First-principles data

According to optB88-vdW, orthorhombic Br10 Cs1 P2 Rb3 (space group Pmm2, orthorhombic) (at 1 GPa) has a hole effective mass (harmonic mean over directions) of 1.672 mₑ.
At the TASK level, orthorhombic Cl1 F3 K2 Pd1 (space group Amm2, orthorhombic) shows a theoretical bandgap energy of 2.03 eV.
According to HSE, V5AlC2 (space group Immm) has a theoretical bandgap energy of 0.00 eV.
At the GGA-PBEsol level, a sheet of TiSn2Se6 (+2% biaxial strain in its plane) shows an EA of 5.73 eV.
According to GGA-PBEsol, brownmillerite Ca2Al2O5 (at 4 GPa) has a mean atomic volume of 11.0 Å3/atom.
According to HSE06+D3, CO2 phase III (+0.75% biaxial strain in the (010) plane) has a unit-cell parameter a of 5.622 angstrom, a b of 4.946 angstrom, a length of lattice vector c of 6.612 angstrom, a volumetric mass density of 1.590 g/cm^3, a mean nearest-neighbour distance of 1.162 angstrom and a shortest C nearest-neighbour distance of 1.162 angstrom. In the lab, unstrained CO2 (solid, Pa-3) shows a density of 1564 kg/m³ (194.25 K, solid at equilibrium with its vapour).
At the HSE level, tetragonal In4 La3 Lu1 (space group P4/mmm, tetragonal) shows a theoretical bandgap energy of 0.00 eV.
According to rVV10, triclinic C6H12AgN2O8 (space group P-1, triclinic) (at 8 GPa) (remark: doubtful: the average over energy may be far from the value at the Fermi level itself, and can even change the other way) has a density of states within about 0.4 eV of the Fermi energy of 0.099 states/eV per atom.
At the SevenNet-l3i5 (machine-learned potential) level, Sr2Li2CoO2Se2 (space group I4/mmm) (remark: doubtful: it relaxed to a cell whose proportions differ from the given one's by over 8%) shows a bulk modulus K of 65 GPa.
At the r²SCAN level, orthorhombic Ru1 Ta1 Ti2 (space group Ama2, orthorhombic) shows a volumetric mass density of 9.714 g/cm^3, a mean nearest-neighbour distance of 2.557 angstrom, a unit-cell parameter a of 5.143 angstrom, a b of 7.318 angstrom, a length of lattice vector c of 6.864 angstrom and a mean distance between the ruthenium site and the 12 closest atoms of 2.828 angstrom.
At the r2SCAN+D3(BJ) level, TiSe2 (space group P63mc) (-2% biaxial strain in the (0001) plane) shows a mean atomic volume of 21.5 Å3/atom. In experiments on unstrained TiSe2 (P-3m1), the volume is 21.80 Å³/atom (diffraction).
At the vdW-DF-cx level, orthorhombic Ca3 N3 Nb1 (space group Cmcm, orthorhombic) shows a hole effective mass (harmonic mean over directions) of 0.498 mₑ.
At the LDA level, tetragonal Ga1 H5 K2 (space group P4/mmm, tetragonal) shows a bulk modulus K of 25 GPa.
At the rVV10 level, monoclinic Pd2 Se6 W1 (space group C2/m, monoclinic) shows a heat of formation of -0.18 eV per atom.
According to HSE, orthorhombic C1 N3 Nb1 Zr3 (space group Amm2, orthorhombic) has a bulk modulus K of 274 GPa.
According to HSE, cubic Mo3 Ti1 (space group Fm-3m, cubic) (+3% biaxial strain in the (111) plane) has a density of states within about 0.2 eV of the Fermi energy of 0.645 states/eV per atom and an average Fermi velocity of 6.726 10⁵ m/s.
According to HSE06+D3, monoclinic As2Te3 has a theoretical bandgap energy of 0.74 eV. As measured, it has a band gap of 1.0 eV (monoclinic, 0 K).
At the PBEsol+DMFT level, orthorhombic Co1 Fe1 Mn5 Pt1 (space group Pmm2, orthorhombic) (on the lattice of FeCoPtNi5) shows a max. long-lived d moment (PM state) of 1.989 Bohr magnetons, an instantaneous d-shell moment (maximum over sites) of 2.733 Bohr magnetons and an effective mass enhancement of 2.772.
At the TM level, tetragonal Pt6 Sb1 Zn1 (space group P4/mmm, tetragonal) (-2.4% biaxial strain in the (001) plane) shows a density of states within about 0.2 eV of the Fermi energy of 0.524 states/eV per atom.
At the PET-MAD-S 1.6+D3(BJ) (machine-learned potential) level, Ga7AlTe2Se6 (space group P3m1) (-2% uniaxial strain along [1-100]) shows a mean atomic volume of 25.5 Å3/atom.
According to r²SCAN, orthorhombic In3 La2 Pt3 (space group Amm2, orthorhombic) has a volumetric mass density of 10.73 g/cm^3, a mean nearest-neighbour distance of 2.897 angstrom, a unit-cell parameter a of 4.616 angstrom, a b of 6.264 angstrom, a length of lattice vector c of 12.93 angstrom and an average first-shell bond length around the In site of 3.006 angstrom.
At the optB86b-vdW level, tetragonal Pt5 Sn2 (space group P4/mmm, tetragonal) shows a density of states within about 0.2 eV of the Fermi energy of 0.209 states/eV per atom.
According to BEEF-vdW, hexagonal Co7 Ir1 (space group P-6m2, hexagonal) (remark: doubtful: it includes the strain energy of another functional's geometry) has a heat of formation of 0.02 eV per atom.
At the r²SCAN level, pyrochlore Lu2V2O7 (space group Fd-3m) (at 8 GPa) shows a near-EF spin polarization of 99.97 % and a largest atomic spin magnetic moment of 1.002 Bohr magnetons. When Lu2V2O7 (Fd-3m) at ambient pressure is measured, the ordered moment is 0.97 μB (powder, for V, 5 K, SQUID saturation moment per V).
According to GGA-PBEsol, A15 Fe (space group Pm-3n, cubic) has a magnetic moment of 2.06 μB/atom. Experimentally, Fe (Im-3m) has a saturation moment per atom of 2.22 μB (from saturation magnetisation).
At the SCAN level, trigonal C1 Mo2 N3 Ta2 (space group P3m1, trigonal) (-1% uniaxial strain along [0001]) shows a density of states within about 0.2 eV of the Fermi energy of 0.302 states/eV per atom.
At the mBEEF level, orthorhombic Co1 Ge2 Ni1 Ti2 (space group Pmc21, orthorhombic) shows a density of states within about 0.4 eV of the Fermi energy of 0.666 states/eV per atom.
At the vdW-DF3-opt1 level, Nb3Ta2Mo2 (space group R-3m) shows a mean atomic volume of 16.9 Å3/atom.
According to r²SCAN, orthorhombic Fe3 Mn2 Pd3 (space group Pmmm, orthorhombic) (+0.8% biaxial strain in the (001) plane) (remark: not the ground state) has a magnetic moment of 2.29 μB/atom.
At the GGA-PBEsol level, antiperovskite Ba3SnO (space group Pm-3m) (+1.5% uniaxial strain along [001]) shows a mean atomic volume of 31.5 Å3/atom. Measurements on unstrained Ba3SnO (Pm-3m) find a volume of 32.34 Å³/atom (diffraction).
At the r²SCAN level, trigonal Al3 Co4 Nb2 (space group P-3m1, trigonal) shows a density of states within about 0.2 eV of the Fermi energy of 0.433 states/eV per atom, a near-EF spin polarization of 26.82 % and a largest atomic spin magnetic moment of 1.475 Bohr magnetons.
At the HSE06+D3(BJ) level, triclinic C6H2B2Cl2Se4 (space group P-1, triclinic) (remark: doubtful) shows a hole effective mass (harmonic mean over directions) of 2.832 mₑ.